monoclinic MoCaBa<sub>2</sub>O<sub>6</sub> (space group C2/m, #12) | PET-OMat-S (machine-learned potential) | volume 15.2 Å³/atom; vs experimental value: MoCaBa2O6 (Fm-3m): volume = 14.71 Å³/atom (diffraction)
15R-zinc sulfide | DFT-PBEsol | energy relative to the P3m1 structure 0.08 meV/atom
Nb2O5 (space group P-1), at 16 GPa | HSE06+D3 | mean electron effective mass 1.19 m_e; vs experimental value: Nb2O5 (phase not stated) at ambient pressure: electron mass = 3 m_e (density-of-states)
triclinic C<sub>14</sub>H<sub>4</sub>S<sub>12</sub> (space group P-1, #2), pressurized to 4 GPa | rVV10 (remark: without LO-TO splitting) | highest zone-center phonon frequency 3106 cm-1
hexagonal CuNi<sub>6</sub>Ge (space group P-6m2, #187) | MACE-MPA-0 (machine-learned potential) (remark: without LO-TO splitting) | highest zone-center phonon frequency 271 cm-1
NbS2 (space group R-3m), -1% uniaxial strain along [11-20] | rev-vdW-DF2 | volume 19.7 Å³/atom
tetragonal CdAt<sub>2</sub> (space group I-42d, #122) | hybrid DFT (HSE06) | theoretical smallest direct gap 2.539 eV | hole mass (harmonic mean over directions) 0.627 m_e | shear modulus (Hill average) 3.15 GPa | Young's modulus (Hill average) 7.75 GPa | elastic constant C11 7.50 GPa | elastic constant C12 1.21 GPa
tetragonal In<sub>4</sub>C<sub>2</sub>SSe (space group I-4, #82) | PET-OMat-S+D3(BJ) (machine-learned potential) | formation energy 0.15 eV/atom
Mn5Fe3 (space group Cmmm) | DFT-PBEsol (remark: doubtful; without LO-TO splitting) | highest zone-center phonon frequency 269 cm-1
Bi2Ge2Se7 (space group C2/m) | MACE-MPA-0 (machine-learned potential) | shear modulus (Hill average) 5.29 GPa | Young's modulus (Hill average) 13.68 GPa | Poisson's ratio (Hill average) 0.292 | longitudinal speed of sound in a polycrystal 1.836 km/s | transverse speed of sound in a polycrystal 0.994 km/s | elastic Debye temperature 104.6 K
tetragonal AlCd<sub>3</sub>Ni<sub>4</sub> (space group I4/mmm, #139) | DFT (r2SCAN) (remark: doubtful) | bulk modulus 138 GPa
trigonal Al<sub>3</sub>Ti<sub>9</sub>C<sub>2</sub>N (space group P-3m1, #164), (10-10) in-plane biaxial strain of -2.4% | DFT (r2SCAN) | volume 13.9 Å³/atom
Fe3Co3Pt4 (space group P3m1) | DFT-PBEsol | density of states within about 0.2 eV of the Fermi level 1.033 states/eV per atom | spin polarisation near the Fermi level -44.51 % | largest spin moment on one atom 2.813 μB
cubic methane (space group I-43m, #217) | r2SCAN+D3(BJ) | mean electron effective mass 0.64 m_e
orthorhombic AuAsF<sub>4</sub> (space group Pmn2<sub>1</sub>, #31) | DFT (r2SCAN) (remark: doubtful: it includes the strain energy of another functional's geometry) | formation energy -1.48 eV/atom
orthorhombic cadmium orthogermanate (space group Pbam, #55), in the Cd<sub>2</sub>SnO<sub>4</sub> lattice | DFT-PBEsol | shear modulus (Hill average) 36.54 GPa | Young's modulus (Hill average) 97.56 GPa | Poisson's ratio (Hill average) 0.335 | longitudinal speed of sound in a polycrystal 4.678 km/s | transverse speed of sound in a polycrystal 2.330 km/s | elastic Debye temperature 333.3 K